First-principles data

formula	space group	case	method	remark	result	observed
Mn2FeCo3Ni6	Pmm2	+1.6% biaxial strain in the (001) plane	MACE-MPA-0 (machine-learned potential)	-	energy relative to the unstrained cell 4.449 meV/atom; mean in-plane stress, positive in tension 3.778 GPa	-
GeSi3O8	P2/m	+1% biaxial strain in the (001) plane	GGA-PBEsol	-	hole mass (harmonic mean over directions) 1.285 m_e	-
rubidium chloride	Fm-3m	at the lattice parameters of KCl	GGA-PBEsol	-	Poisson's ratio (Hill average) 0.367	unstrained RbCl (rock salt, Fm-3m): Poisson's ratio = 0.297 (295 K, Hill average from single-crystal stiffnesses, ultrasonic pulse)
Pd1 Pt1 Si4	R-3m	-	PET-OMat-S (machine-learned potential)	-	shear modulus (Hill average) 30.13 GPa; Young's modulus (Hill average) 84.30 GPa; elastic constant C11 223.4 GPa; elastic constant C12 148.2 GPa; elastic constant C13 92.20 GPa; elastic constant C33 171.6 GPa	-
Cd1 K2 P2 Zn1	P-6m2	-	r2SCAN0	-	calculated smallest direct gap 1.975 eV	-
M'-yttrium tantalate	-	+1.2% (010) biaxial strain	GGA-PBEsol	-	longest distance from Ta to its first shell of neighbours 2.205 Å; strain normal to the (010) plane -1.138 %	-
Li2TaNbO6	C2/c	-	r²SCAN	doubtful: it includes the strain energy of another functional's geometry	formation energy -2.77 eV per atom	-
Hf1 O8 Ti2 Zr1	Pm	+2% [001] uniaxial strain, lateral dimensions fixed	GGA-PBE	-	mean distance to the nearest neighbour 1.909 Å; shortest distance from Hf to its first shell of neighbours 1.945 Å; longest distance from Hf to its first shell of neighbours 2.169 Å	-
Al2 As3 In2 P1	Pmm2	-	GGA-PBEsol	-	volume 24.7 Å³ per atom	-
Föppl-structure lithium peroxide	-	uniaxial strain ∥ [11-20]: +0.8%	HSE06@PBE	-	calculated band gap 4.22 eV	unstrained LiO (P63/mmc): optical gap = 3.0 eV (powder, 295 K, UV/Vis diffuse reflectance)
Hf1 N2 Ti1	R3m	-	PET-OMAD-S (machine-learned potential)	-	formation energy -1.56 eV per atom	-
Co1 Mn1 S1	F-43m	at a pressure of 3 GPa	GGA-PBEsol	-	volume 12.5 Å³ per atom	-
Al2 B3 Ga1 N6	Amm2	at a pressure of 1 GPa	PBE+D3(BJ)	-	volume 11.0 Å³ per atom	-
CdAuAlO4	R3m	-	GGA-PBE	-	formation energy -1.17 eV per atom	-
Ag2 Br6 Sn1	Fm-3m	-	GGA-PBEsol	-	hole mass (harmonic mean over directions) 0.974 m_e	-
NbWAsP3	Cm	at 4 GPa	GGA-PBEsol	-	lattice constant a 8.741 Å; lattice constant b 3.189 Å; lattice constant c 7.503 Å; density 8.100 g/cm³; mean distance to the nearest neighbour 2.423 Å; shortest distance from W to its first shell of neighbours 2.460 Å	-
Mg3ZnO4	Cmmm	-	GGA-PBEsol	-	transverse speed of sound in a polycrystal 4.903 km/s; elastic Debye temperature 765.6 K	-
Sb3As5O12	P1	-	SevenNet-0+D3(BJ) (machine-learned potential)	-	volume 16.2 Å³ per atom	-
GaAlPSb	Pmm2	-	PW91	doubtful: the gap is so narrow that the bands may be inverted	mean electron effective mass 0.15 electron masses	-
Ge1 Si2	I-4m2	uniaxial strain ∥ [001]: +2%	Tersoff (force field)	without LO-TO splitting	highest zone-center phonon frequency 508 cm⁻¹	-
O6 Si2 Ti1	C222	at the lattice parameters of GeSi2O6	HSE	-	calculated band gap 6.40 eV	-
Rh	Fm-3m	-	LDA	-	elastic constant C44 222.4 GPa; Drude plasma energy (mean over directions) 10.46 eV; resistivity times mean free path, ρλ (mean over directions) 3.166 10⁻¹⁶ Ω m²; Poisson's ratio (Hill average) 0.258; longitudinal speed of sound in a polycrystal 6.613 km/s; transverse speed of sound in a polycrystal 3.777 km/s	C44 = 184 GPa (single crystal), plasma energy = 5.19 eV (from infrared Drude fit, optical), Poisson's ratio = 0.27, longitudinal speed of sound = 6190 m/s (fcc, 293 K), transverse speed of sound = 3465 m/s (polycrystal, 293 K); Rh (Fm-3m): product of resistivity and mean free path = 4.5 10⁻¹⁶ Ω m² (film, by Fuchs' model, Fuchs-Sondheimer fit of resistivity against thickness)
InSe	-	sheet, +1.2% biaxial strain in its plane	GGA-PBE	-	mean electron effective mass 0.18 electron masses	-
Al1 As2 Bi2 Ga1 In2	Pmm2	-	GGA-PBEsol	-	volume 29.8 Å³ per atom	-
Al1 As1 Ga1 N1	Pc	at the lattice parameters of AlGaNP	GGA-PBE	-	calculated band gap 0.00 eV	-
Ge3 Si1	P3m1	+3% (0001) biaxial strain	GGA-PBEsol	-	volume 23.1 Å³ per atom	-
H1 Si1	P-3m1	-3% biaxial (0001) strain at constant perpendicular cell length	rev-vdW-DF2	without LO-TO splitting	highest zone-center phonon frequency 2139 cm⁻¹	-
HZO	P-4m2	uniaxial strain ∥ [001]: +1.6%	GW (G₀W₀@PBEsol)	-	calculated band gap 6.01 eV	-
Ag1 Au2 Co1 Sn4	P2/m	-	r²SCAN	doubtful: it includes the strain energy of another functional's geometry	formation energy -0.04 eV per atom	-
Fe5CuSe6	R-3	+0.5% biaxial strain in the (0001) plane	GGA-PBEsol	-	net magnetic moment 0.90 μB per atom	-
Mg1 O6 Zn5	P3m1	-1% (0001) biaxial strain	rigid-ion Morse (force field)	-	energy relative to the unstrained cell 1.370 meV/atom; mean in-plane stress, positive in tension -1.905 GPa	-
B2 HfRu	Pm-3m	-	revPBE	without LO-TO splitting	highest zone-center phonon frequency 160 cm⁻¹	-